First-principles data

Calculations on Al6Te2Se3S in P3m1 (+1% biaxial strain in the (0001) plane) with r2SCAN+D3(BJ) yield a mean atomic volume of 27 Å³ per atom. With DFT-HSE06, we obtain for RuCu₃Al₃ in R3m, no. 160 a mean atomic volume of 14 Å³ per atom. Calculations on Cr₃Pt₂Pd₅ in P4/mmm, no. 123 with optPBE-vdW yield a mean atomic volume of 14 Å³ per atom. Calculations on Rh₃Co in Pm-3m, no. 221 (uniaxial [110] strain of -0.75%) with SevenNet-l3i5 (machine-learned potential) yield a mean atomic volume of 13 Å³ per atom. With DFT-PBEsol, we obtain for BaMg₂LaFe in P4/mmm, no. 123 a mean atomic volume of 27 Å³ per atom. With MACE-MPA-0 (machine-learned potential), we obtain for Rh₈Au in I4/mmm, no. 139 (-3% equibiaxial strain in (001)) a mean atomic volume of 14 Å³ per atom. Calculations on CV₂ in P-3m1, no. 164 (uniaxial [0001] strain of -1.2%) with PET-MAD-S 1.6 (machine-learned potential) yield a mean atomic volume of 11 Å³ per atom. Experiment gives unstrained CV2 (Pbcn) a volume of 10.99 Å³/atom (diffraction). Calculations on TaNbN2 in Pc with PET-MAD-S 1.6 (machine-learned potential) yield a mean atomic volume of 11 Å³ per atom. Calculations on C₂H₆Zn in P2₁/c, no. 14 (external pressure of 1 GPa) with rVV10 yield a mean atomic volume of 9 Å³ per atom. Measurements on C2H6Zn (P21/c) at ambient pressure find a volume of 10.61 Å³/atom (150 K, diffraction). Calculations on RePd₅ in Cmmm, no. 65 (+2.4% equibiaxial strain in (001)) with DFT-HSE06 yield a mean atomic volume of 15 Å³ per atom. With r2SCAN-L, we obtain for Ti₄InPbN₂ in P-6m2, no. 187 (-2.4% equibiaxial strain in (0001)) a mean atomic volume of 15 Å³ per atom. With MACE-MPA-0 (machine-learned potential), we obtain for TiZr2N in Immm a mean atomic volume of 17 Å³ per atom. Calculations on Au3Cu4Si in P4/mmm (at 3 GPa) with DFT-PBEsol yield a mean atomic volume of 14 Å³ per atom. Calculations on La₂FeIr₄Si₃ in P-4m2, no. 115 with DFT-HSE06 (remark: not the ground state) yield a mean atomic volume of 18 Å³ per atom. Calculations on SrPd₅Ge₂ in Immm, no. 71 (external pressure of 9 GPa) with DFT-r2SCAN yield a mean atomic volume of 17 Å³ per atom. Calculations on KBeP in P6₃/mmc, no. 194 with optPBE-vdW yield a mean atomic volume of 21 Å³ per atom. With DFT (LDA), we obtain for Hf₆CrSn₂ in P-62m, no. 189 (+3.6% equibiaxial strain in (10-10)) a mean atomic volume of 20 Å³ per atom. Calculations on UFe₂Si₂ in I4/mmm, no. 139 (+0.75% equibiaxial strain in (001)) with SevenNet-l3i5 (machine-learned potential) yield a mean atomic volume of 15 Å³ per atom. With MACE-MPA-0 (machine-learned potential), we obtain for LaCrCl₂F₄ in I4/mmm, no. 139 (-1% equibiaxial strain in (001)) a mean atomic volume of 23 Å³ per atom. With DFT-r2SCAN, we obtain for HfMn₂Ni₉ in I4/mmm, no. 139 (ordering with I4/mmm symmetry, 56% of pairs unlike) a mean atomic volume of 12 Å³ per atom. With DFT (LDA), we obtain for VFeCoGe in P4mm, no. 99 a mean atomic volume of 11 Å³ per atom. Calculations on Ti₅Ru₃ in P4/mmm, no. 123 with PET-OMAD-S (machine-learned potential) yield a mean atomic volume of 15 Å³ per atom. With AM05, we obtain for CoPt₃ in C2/m, no. 12 (all spins aligned parallel) a mean atomic volume of 14 Å³ per atom. In the lab, CoPt3 (Pm-3m) shows a volume of 14.06 Å³/atom (diffraction). With DFT-r2SCAN, we obtain for WNi₂ in I4/mmm, no. 139 a mean atomic volume of 12 Å³ per atom.